Computed values

Crystal & Symmetry & Case & experiment & Method & Remark & Result \\
\hline
NiSiO3 & R3c, no. 161 & - & - & PET-OMat-S (machine-learned potential) & - & shear modulus (VRH average) 127.9 GPa; aggregate Young's modulus Y (VRH) 322.1 GPa; c11 439.6 GPa; c12 158.0 GPa; c13 108.7 GPa; c33 383.9 GPa \\
Cs2ZnF5 & P4/mmm, no. 123 & +1% biaxial strain parallel to (001) & - & MS-PBEl & - & calculated energy band gap 0.00 eV \\
BaCdSe2O6 & R-3, no. 148 & - & - & SevenNet-0+D3(BJ) (machine-learned potential) & - & frequency of the lowest Γ-point optical mode (negative values denote imaginary frequencies) 72.64 cm⁻¹ \\
Be2TeSe & Cmmm & - & - & LDA & - & harmonic mean of the directional hole effective masses 0.447 m0; shear modulus (VRH average) 30.78 GPa; aggregate Young's modulus Y (VRH) 79.88 GPa; highest Gamma-point phonon wavenumber of the calculated cell 555.5 cm⁻¹; Poisson's ratio (Voigt–Reuss–Hill average) 0.298; polycrystalline longitudinal elastic wave velocity v_l 4.774 km s⁻¹ \\
RbNaMgO2 & C2/c, no. 15 & under 15 GPa & - & r2SCAN & - & static relative permittivity 7.6 \\
Ta6WPt & I4/mmm, no. 139 & - & - & HSE06 & without LO-TO splitting & top zone-centre optical mode 197 cm⁻¹ \\
Cs4SSe & P4/mmm & - & - & r2SCAN & - & volume per atom 47.8 Å3/atom \\
A-type Y2O3 & - & +1.6% biaxial strain parallel to (0001) & unstrained Y2O3 (Ia-3): highest zone-centre phonon 592 cm⁻¹ (powder, Raman) & r2SCAN & without LO-TO splitting & top zone-centre optical mode 482 cm⁻¹ \\
CsLiTeBr4Cl2 & C2, no. 5 & - & - & r2SCAN & - & D_calc 3.270 g/cc; avg. NN distance r_NN 2.722 Å; a-axis lattice constant 6.839 Å; b 12.08 Å; lattice parameter c 8.098 Å; β (conventional cell) 92.54 ° \\
CuBiTe & Pmn21 & - & - & SevenNet-0 (machine-learned potential) & doubtful: it relaxed to a cell whose proportions differ from the given one's by over 8% & shear modulus (VRH average) 8.69 GPa; aggregate Young's modulus Y (VRH) 24.54 GPa; Poisson's ratio (Voigt–Reuss–Hill average) 0.412; polycrystalline longitudinal elastic wave velocity v_l 2.593 km s⁻¹; S-wave velocity of the polycrystalline material 1.002 km s⁻¹; θ_D^el 114.8 K \\
Hf2TiZr6Ag3 & Cmmm, no. 65 & (001) biaxial strain, ε_∥ = +3%, ε_⊥ = 0 & - & PBEsol & without LO-TO splitting & top zone-centre optical mode 191 cm⁻¹ \\
ScRhAu4 & C2/m, no. 12 & - & - & LDA & - & D(E) averaged from about 0.2 eV below to about 0.2 eV above E_F 0.544 states/eV per atom \\